## cubic cadmium sulfide (F-43m), at a pressure of 4 GPa
DFT-PBEsol results
remark: doubtful
low-frequency dielectric constant: 9.1
experimental value: CdS (wurtzite, P63mc) at ambient pressure: static permittivity 10 (300 K)

## PbSiGe2 (P-4m2), on the lattice of SnSiGe2
SCAN results
remark: doubtful
DOS near EF (about ±0.2 eV): 0.052 states/eV per atom

## Sr3Co6Ge4P2 (Immm)
DFT-PBE results
total magnetic moment per atom: 0.10 μB per atom

## Hf8N5 (P-4m2), uniaxial strain ε = +2.4% along [001]
DFT-r2SCAN results
cell length a: 4.462 Å
cell parameter along the c axis: 9.357 Å
density: 13.35 g cm⁻³
nearest-neighbor distance averaged over all atoms: 2.217 Å
minimum first-shell distance around Hf: 2.182 Å
d_max from Hf to its first coordination shell: 2.409 Å

## WMoN2 (Pmm2), uniaxial strain ε = +2% along [100]
DFT-r2SCAN results
avg. Fermi velocity vF: 5.325 10⁵ m/s
strain-induced change in total energy: 6.575 meV/atom
applied uniaxial stress (σ > 0 for tension): 10.38 GPa

## Ca2ScVO6 (I4/m), biaxial ε∥ = +2%, (001) plane
DFT-HSE06 results
calculated minimum vertical band gap: 2.831 eV

## LuInTa2O8 (P2)
DFT-r2SCAN results
effective mass of electrons: 1.90 m_e

## InAlO3 (R3c), +1.5% (0001) biaxial strain, out-of-plane dimension fixed
PBE0@PBE results
calculated minimum vertical band gap: 4.332 eV

## tin telluride (SnTe), nanosheet, uniaxial ΔL/L0 = +1.5% along the in-plane direction orthogonal to a shortest lattice vector
DFT-PBE results
strain-induced change in total energy: 1.026 meV/atom
σ2D (uniaxial, tensile positive): 0.469 N/m

## alpha-cristobalite silica (P41212)
DFT-PBEsol results
hole conductivity effective mass (directional harmonic mean): 2.041 m_e
shear modulus (VRH average): 36.07 GPa
VRH Young's modulus: 70.04 GPa
single-crystal elastic constant C11: 65.40 GPa
single-crystal elastic constant C12: 9.55 GPa
single-crystal elastic constant C13: 1.85 GPa
experimental value: shear modulus 39.1 GPa (single crystal, Brillouin scattering), Young's modulus 65 GPa (low cristobalite, 296 K), C11 59.4 GPa (single crystal, Brillouin scattering), C12 3.8 GPa (single crystal, Brillouin scattering), C13 -4.4 GPa (Brillouin scattering)

## HfTa2TiSi4 (Pmmm)
PET-OMat-S (machine-learned potential) results
volume: 16.0 Å3/atom

## PbSi5Ge6 (Cm)
WC results
E_f: 0.10 eV/atom

## VMoS4, nanosheet, fixed NbMoS4 cell
LDA (VWN) results
DOS near EF (about ±0.2 eV): 0.491 states/eV per atom

## TiHfSi2 (Pmmm)
PW91 results
DOS near EF (about ±0.2 eV): 0.520 states/eV per atom
avg. Fermi velocity vF: 4.456 10⁵ m/s

## Al4SbP3 (P-43m), on the lattice of Al4AsP3
GFN1-xTB (tight binding) results
speed of sound (longitudinal, polycrystalline): 6.229 km s⁻¹
transverse acoustic velocity vT in polycrystalline form: 3.147 km s⁻¹
Debye temperature from elastic constants: 378.2 K

## SnGeTe2 (Pm)
DFT-PBEsol results
remark: doubtful
shear modulus (VRH average): 25.49 GPa
VRH Young's modulus: 62.05 GPa
Poisson's ratio (Voigt–Reuss–Hill average): 0.217
speed of sound (longitudinal, polycrystalline): 3.328 km s⁻¹
transverse acoustic velocity vT in polycrystalline form: 2.000 km s⁻¹
Debye temperature from elastic constants: 214.1 K